Y2TeI2 [R-3m] was studied in G₀W₀@r2SCAN, where its hot-electron lifetime at 2 eV (G0W0) equals 3.1 fs, its mean free path for inelastic scattering of 2 eV electrons at the G0W0 level equals 1.0 nm and its mean free path for inelastic scattering of 5 eV electrons at the G0W0 level equals 0.5 nm.
Within the Boltzmann equation for a metal (r2SCAN, scaled by Ziman's formula, with PBEsol's spin-orbit correction), Pd$_{8}$In$_{2}$Te [P4/mmm] is found to have a ρ$_{ph}$(77 K) from Ziman's formula (r2SCAN, with any SOC correction) of 4.53 uOhm cm.
Within Boltzmann equation in r2SCAN+U, with Hf's mass set to 91.2, HfWO$_{4}$ [I4$_{1}$/amd] (temperature: 300, grain: 20, mass of: Hf, mass: 91.2) (remark: without scattering by spins) is found to have a lattice thermal conductivity along the b axis at 300 K (BTE, r2SCAN+U) with the atomic mass of one element modified of 15.02 W/(m K), a c-axis lattice thermal conductivity at 300 K from the Boltzmann transport equation in r2SCAN+U with the atomic mass of one element modified of 15.30 W/(m K) and an average lattice thermal conductivity for a grain size of 20 nm at 300 K (BTE, r2SCAN+U, atomic mass of one element changed) of 7.50 W/(m K).
CuGaSeS [I2$_{1}$2$_{1}$2$_{1}$] was studied in HSE06, where its calculated minimum direct band gap equals 1.74 eV. Experiment gives CuGaSeS (I-42d) a band gap of 2.08 eV (experimental value quoted from Samanta).
Within HSE06, InPO$_{4}$ [Pnma] is found to have a calculated energy band gap of 4.88 eV. In experiments on InPO4 (Cmcm), the band gap is 3.8 eV.
Within r2SCAN, the BiInTe$_{2}$(0001) surface [R-3m] is found to have an E$_{surf}$ of 0.20 J m⁻².
HfTaB$_{4}$ [P6/mmm] was studied in the Boltzmann equation for a metal (r2SCAN, scaled by Ziman's formula, with PBEsol's spin-orbit correction), where its ρ$_{ph}$(77 K) from Ziman's formula (r2SCAN, with any SOC correction) equals 0.67 uOhm cm.
Within r2SCAN+U, SrW2O6 [C2/m] (remark: the magnetic order is undecided) is found to have a net magnetization of 0.22 μ_B/atom.
Within r2SCAN, from the Fermi surface, K$_{2}$PtAs [Cmcm] is found to have a directionally averaged Drude plasma energy of 2.13 eV.
Li$_{2}$SrBr$_{4}$ [Pnma] was studied in HSE06, where its calculated minimum direct band gap equals 5.41 eV and its calculated electronic band gap E$_{g}$ with SOC included equals 5.29 eV.
Na2Mo2O7 [Cmce] was studied in Boltzmann equation in r2SCAN, where its r2SCAN BTE coherent share of κ$_{lat}$ at 300 K equals 26.17 % and its mean phonon Γ/ω (r2SCAN, 300 K) equals 4.0 %.
PaSbO5 [C2/c] was studied in HSE06, where its calculated energy band gap equals 4.57 eV.
The (11-20) surface of TmScIn [P63/mmc] was studied in r2SCAN, where its E$_{surf}$ equals 1.11 J m⁻².
Within G₀W₀@r2SCAN, with spin-orbit coupling where it matters, at 300 K, ZnSiAsP [I2$_{1}$2$_{1}$2$_{1}$] is found to have a conduction-band density of states mass from G₀W₀ of 0.70 m_e.
Ba8Zr3Sb4O24 [I4/mmm] was studied in MPB, on r2SCAN with the gap of HSE06, where its min. wavelength for anomalous dispersion (negative β$_{2}$) in a waveguide equals 567 nm.
Within r2SCAN with independent particles and r2SCANh's gap, at long wavelengths, Cu2SiSe3 [Cc] (gap: own, wavelength: 589, thickness: 500) is found to have a static refractive index in the independent-particle approximation of 2.978 and a static birefringence Δn (IPA) of 0.125.
Within ensemble Monte Carlo (on r2SCAN's valleys corrected by HSE06), ZnAs [Pbca] (remark: with couplings borrowed from higher states) is found to have an electron drift velocity v$_{d}$ at E = 20 kV/cm of 0.753 10⁷ cm/s.
Within HSEsol, Zn$_{2}$SiTe$_{4}$ [I-42m] is found to have a calculated minimum direct band gap of 2.37 eV, a calculated electronic band gap E$_{g}$ with SOC included of 1.75 eV, a ρ of 5.36 g/cm3 and a decomposition energy (negative if stable) of 16 meV atom⁻¹.
Zn$_{2}$NiTa$_{2}$O$_{8}$ [C2/c] was studied in r2SCAN with independent particles and HSE06's gap, at 589 nm, where its Δn at 589 nm (for hν < direct E$_{g}$) equals 0.030 and its refractive index n at 589 nm (below the direct band gap) equals 2.05.
Within r2SCAN, Ca3Al2GeAs [Imm2] is found to have a V/N of 24.4 A^3/atom.
Zn$_{2}$InGaO$_{5}$ [P6$_{3}$/mmc] was studied in r2SCAN, where its ΔH$_{f}$ equals -1.83 eV/atom.
Within r2SCAN, ZrFe6Ga6 [Immm] is found to have a net magnetization of 1.07 μ_B/atom.
Within r2SCAN, Y$_{4}$CoGe$_{8}$ [Pmm2] is found to have a bulk modulus B$_{0}$ of 83 GPa.
Within r2SCAN+rVV10, the Na$_{3}$Cd$_{5}$(1 1 6) surface [I-4m2] (remark: perhaps lowered by a distortion) is found to have an E$_{surf}$ of 0.50 J m⁻².
ordered Hf$_{0.25}$Zr$_{0.75}$O$_{2}$ [P-1] was studied in r2SCAN, where its bulk modulus B$_{0}$ equals 193 GPa.
Within r2SCAN+rVV10, Li$_{2}$Ag [P6/mmm] is found to have a ħω_p,a of 6.66 eV, a ħω_p,b of 6.66 eV, an ω$_{p}$,c of 6.69 eV and a ħω_p (largest principal component) of 6.69 eV.
Bi2ScS4Br [Pnma] was studied in r2SCAN+rVV10, where its ΔH$_{f}$ equals -1.04 eV/atom.
Ca$_{6}$SnO$_{8}$ [Fm-3m] was studied in HSE06, where its κ$_{ph}$ at 300 K along the most thermally conductive direction, from the BTE at the HSE06 level equals 8.09 W/(m K).
B2 MgAg was studied in r2SCAN, where its ρ$_{ph}$(300 K) along the best-conducting direction (r2SCAN, SOC-corrected where applicable) equals 3.75 uOhm cm.
Sc2SiTe [R-3m] was studied in r2SCAN, where its V/N equals 23.2 A^3/atom.
Dy$_{2}$Pd$_{2}$Ga [C2/c] was studied in r2SCAN, where its bulk modulus B$_{0}$ equals 101 GPa.
the In$_{5}$As$_{3}$Se$_{3}$(1 0 0) surface [Pmm2] was studied in r2SCAN+rVV10, where its E$_{surf}$ equals 0.60 J m⁻².